C10H6Cl2N2O2 (P21/c): calculated and measured properties

### Volume
| source | value | notes |
|---|---|---|
| r2SCAN+rVV10 | 11.25 Å³/atom | calculated |
| expt. | 11.74 Å³/atom | 173 K, diffraction |